DFT results

Task: estimate the r2SCAN result for RhSi2 [Fm-3m].
Answer: E_f -0.50 eV per atom

Task: estimate the r2SCAN result for B2 InPd.
Answer: lattice parameter a 3.272 angstrom, ρ_calc 10.49 g cm⁻³, average nearest-neighbour interatomic distance 2.834 angstrom and mean bond length at the In site for 8-fold coordination 2.834 angstrom
Measurements on it find a = 3.243 Å.

Task: estimate the PBEsol result for MgNiCuSn [F-43m].
Answer: average volume per atom 14.8 Å^3/atom

Task: estimate the PBEsol result for TaVGe [P-62m].
Answer: net magnetization 0.32 μB per atom

Q: What does WC give for La2CuSiAl6 [P4mm]?
A: The calculated electronic band gap is 0.00 eV.

Task: estimate the HSE12 result for PdS2Cl6 [P-1] (at 3 GPa).
Answer: calculated electronic band gap 3.23 eV

Task: estimate the LDA result for bismuth oxyselenide (Bi2O2Se) [I4/mmm] (+3% isotropic strain within the (100) plane).
Answer: min. optical phonon freq. at Γ (imag. as negative) -36.74 cm⁻¹

Task: estimate the LDA result for In2Ga2SSe3 [Cm].
Answer: average volume per atom 25.1 Å^3/atom

Q: What does vdW-DF3-opt1 give for Cu7Te [Fm-3m]?
A: The Voigt-Reuss-Hill Poisson ratio ν_VRH is 0.403, the vL (polycrystal) is 4.341 km s⁻¹, the polycrystalline shear wave velocity is 1.750 km s⁻¹ and the Debye temperature ΘD from the average sound velocity is 250.6 K.

Task: estimate the MACE-MPA-0 (machine-learned potential) result for Cu2CdSnS2Se2 [C2].
Answer: average volume per atom 23.5 Å^3/atom

Task: estimate the PBEsol result for cobalt digermanide (CoGe2) [P-62m].
Answer: average volume per atom 13.8 Å^3/atom

Task: estimate the PBEsol result for MgCN2 [R-3m] (-2% uniaxial strain along [11-20]).
Answer: average volume per atom 10.7 Å^3/atom

Task: estimate the r2SCAN+D3(BJ) result for TiZr3SeTe7 [Pm].
Answer: average of the 6 shortest interatomic distances from the Ti site 2.766 angstrom

Task: estimate the M11 result for NaBC [P63/mmc].
Answer: calculated electronic band gap 5.70 eV

Q: What does MACE-MPA-0 (machine-learned potential) give for NiPbO3 [R-3] (remark: without LO-TO splitting)?
A: The maximum zone-center phonon frequency (no LO-TO splitting) is 525 cm⁻¹.

Task: estimate the r2SCAN result for ZrTiSi [I4/mmm] (+1.2% isotropic strain within the (001) plane) (remark: without LO-TO splitting).
Answer: maximum zone-center phonon frequency (no LO-TO splitting) 338 cm⁻¹

Task: estimate the vdW-DF-cx result for HfSnPtSe3S3 [P1] (remark: doubtful).
Answer: electron effective mass m* 0.71 m_e

Task: estimate the r2SCANh result for MgZn2O3 [P3m1].
Answer: calculated electronic band gap 2.65 eV
As measured, MgZn2O3 (alloy, P63mc) has a band gap of 3.99 eV (film, optical transmission).

Task: estimate the r2SCAN result for Sc2RhAu [P4/mmm].
Answer: min. optical phonon freq. at Γ (imag. as negative) 79.81 cm⁻¹

Q: What does WC give for Ti2VSi3 [Amm2] (+1.6% biaxial strain in the (100) plane, other dimensions held)?
A: The calculated electronic band gap is 0.00 eV.

Q: What does LDA give for L21 TiCo2Ge?
A: The average volume per atom is 11.6 Å^3/atom.

Task: estimate the r2SCAN result for MgCdZnTe2Se [C2].
Answer: static dielectric constant ε0 9.4

Q: What does HSE06 give for TiTaWPt [P4mm]?
A: The calculated electronic band gap is 0.00 eV.

Task: estimate the r2SCAN result for CsAuZnSe2 [Cmme].
Answer: average volume per atom 29.3 Å^3/atom

Q: What does PBEsol give for PbGeSi2O8 [Immm]?
A: The long-wavelength refractive index n∞ averaged over polarisation directions is 2.149.

Q: What does r2SCAN give for Sr2OPo [P4/nmm] (+3% [001]/[110] shear strain)?
A: The calculated electronic band gap is 2.24 eV.

Q: What does vdW-DF3-opt1 give for magnesium acetylide (MgC2) [P42/mnm]?
A: The min. optical phonon freq. at Γ (imag. as negative) is -109.2 cm⁻¹.

Task: estimate the PET-OMAD-S (machine-learned potential) result for akimotoite (magnesium metasilicate) [R-3].
Answer: K0 197 GPa
In the lab, MgSiO3 (R-3) shows a bulk modulus of 212 GPa (ilmenite, 300 K).

Q: What does LDA give for Lu3TlC [Pm-3m] (at the lattice parameters of La3TlC) (remark: without LO-TO splitting)?
A: The maximum zone-center phonon frequency (no LO-TO splitting) is 240 cm⁻¹.

Task: estimate the r2SCAN result for In5Sb3S3 [Pmm2] (remark: without LO-TO splitting).
Answer: maximum zone-center phonon frequency (no LO-TO splitting) 365 cm⁻¹

Q: What does HSE06 give for Rb2LiIrBr6 [P-3m1] (+2.4% isotropic strain within the (11-20) plane)?
A: The average volume per atom is 32.9 Å^3/atom.

Task: estimate the PBEsol result for MoRu [P4/nmm].
Answer: average DOS within approximately ±0.2 eV of the Fermi level 1.096 states/eV per atom, average band velocity magnitude at EF 3.394 10⁵ m/s, direction-averaged ωp 5.811 eV, intraband plasma energy for polarisation parallel to the basal plane 6.486 eV, direction-averaged ρλ 6.673 10⁻¹⁶ Ω m² and (ρλ)_ab 5.551 10⁻¹⁶ Ω m²